Q: What does non-SCC DFTB (tight binding) give for diamond (carbon) (-0.5% biaxial strain in the (111) plane)?
A: The average volume per atom is 5.6 Å³/atom.
Experimentally, unstrained C (Fd-3m) has a volume of 5.67 Å³/atom (303 K, diffraction).

Task: estimate the PW91 result for MnCoNi2 (space group Pmmm) (+0.5% uniaxial strain along [001]).
Answer: near-Fermi-level density of states (DOS, window half-width ≈ 0.4 eV) 1.188 states/eV per atom and maximum site-projected spin moment 2.886 Bohr magnetons

Task: estimate the rev-vdW-DF2 result for Ge2V2O5 (space group P-3m1).
Answer: magnetic moment 0.26 μB/atom

Task: estimate the r2SCAN meta-GGA result for Al3B2N3Sb2 (space group R3m) (at 4 GPa) (remark: doubtful).
Answer: near-Fermi-level density of states (DOS, window half-width ≈ 0.2 eV) 0.178 states/eV per atom

Q: What does PET-OMAD-S (machine-learned potential) give for 4H-silicon carbide?
A: The lowest zone-centre optic mode frequency (negative when imaginary) is 186.5 1/cm.

Q: What does GGA-PBE give for B2 IrAl?
A: The average Fermi velocity is 4.345 10⁵ m/s.

Q: What does PW91 give for Co (space group Fm-3m) (no spin)?
A: The near-Fermi-level density of states (DOS, window half-width ≈ 0.4 eV) is 2.259 states/eV per atom, the direction-averaged ωp is 7.933 eV and the orientation-averaged ρλ product is 2.813 10⁻¹⁶ Ω m².
Experimentally, Co (P63/mmc) has a plasma energy of 3.97 eV (Drude fit by eye to infrared optical constants) and a product of resistivity and mean free path of 12.2 10⁻¹⁶ Ω m² (film, by Fuchs' model, Fuchs-Sondheimer fit of resistivity against thickness).

Q: What does r2SCAN meta-GGA give for Ti2InN (space group P63/mmc) (-0.75% uniaxial strain along [11-20])?
A: The cell length c is 14.07 Å, the mass density is 6.522 g/cm³, the mean nearest-neighbour (NN) spacing is 2.314 Å, the distance from titanium to the closest atom in its first coordination shell is 2.094 Å, the longest Ti–neighbour distance in the first coordination sphere is 2.102 Å and the average lateral strain is 0.175 %.
Measurements on unstrained Ti2InN (P63/mmc) find a density of 6.54 g/cm³ (theoretical density from lattice parameters). Measurements on unstrained Ti2InN (hexagonal, P63/mmc) find a = 3.07, c = 13.97 Å.

Task: estimate the r2SCAN+rVV10 result for 2H-MoTe2 (space group P63/mmc) (at 0.5 GPa).
Answer: conduction-band effective mass 0.50 m_0

Q: What does r2SCAN meta-GGA give for ordered Hf0.5Zr0.5Si0.5Ge0.5O4 (space group I-4m2) (+3.6% biaxial strain in the (001) plane, other dimensions held)?
A: The reciprocal of the direction-averaged inverse hole effective mass is 2.563 m_0.

Q: What does EAM (force field) give for FeCoPtNi (space group Pmmm)?
A: The average volume per atom is 11.7 Å³/atom.

Task: estimate the r2SCAN meta-GGA result for W3Mo (space group R-3m).
Answer: computed Eg 0.00 eV

Q: What does MACE-MPA-0 (machine-learned potential) give for barium germanate (space group P63mc)?
A: The Hill shear modulus is 26.70 GPa, the E_VRH is 67.95 GPa, the ΔE relative to P63/mmc is -7.28 meV atom⁻¹ and the Poisson's ratio (Voigt–Reuss–Hill average) is 0.273.

Q: What does DFT-LDA give for CuPt-type In0.5Al0.5P?
A: The computed Eg is 1.21 eV.
Measurements on In0.5Al0.5P (alloy, F-43m) find a smallest direct gap of 2.61 eV (film, 6e+17 carriers per cm³, p-type cladding layer in laser structure, photoreflectance).

Task: estimate the GGA-PBEsol result for CaIn2Sn (space group P4/mmm).
Answer: near-Fermi-level density of states (DOS, window half-width ≈ 0.2 eV) 0.474 states/eV per atom

Q: What does DFT-LDA give for zirconium ditelluride (space group P-3m1) (+2% biaxial strain in the (0001) plane)?
A: The lowest zone-centre optic mode frequency (negative when imaginary) is 103.8 1/cm.

Q: What does PET-OMat-S (machine-learned potential) give for In2GaPSb2 (space group Imm2)?
A: The average volume per atom is 30.7 Å³/atom.

Q: What does PET-OMat-S (machine-learned potential) give for La2CoIn5Ga5 (space group I-4m2)?
A: The C44 is 0.83 GPa.

Task: estimate the GGA-PBEsol result for Au3Ag3Sn2 (space group P-6m2).
Answer: formation energy per atom -0.08 eV atom⁻¹

Task: estimate the PET-OMAD-S (machine-learned potential) result for ordered In0.5Al0.5BSb2 (space group Cm) (-3% biaxial strain in the (001) plane, other dimensions held).
Answer: strain energy 23.27 meV atom⁻¹ and average in-plane stress (tensile positive) -5.462 GPa

Q: What does PBE+D3(BJ) give for a two-dimensional (2D) nanosheet of bismuth(III) selenide?
A: The computed Eg is 0.96 eV.

Q: What does vdW-DF-cx give for PdAuSn8 (space group C222) (+1.6% biaxial strain in the (010) plane)?
A: The near-Fermi-level density of states (DOS, window half-width ≈ 0.2 eV) is 0.382 states/eV per atom.

Task: estimate the DFT-LDA result for copper gallium sulfide (space group P3m1) (+1% biaxial strain in the (10-10) plane) (remark: doubtful: the average over energy may be far from the value at the Fermi level itself, and can even change the other way).
Answer: near-Fermi-level density of states (DOS, window half-width ≈ 0.2 eV) 0.161 states/eV per atom

Q: What does GGA-PBE give for MgMnO2 (space group R-3m) (remark: not the ground state)?
A: The maximum site-projected spin moment is 4.444 Bohr magnetons.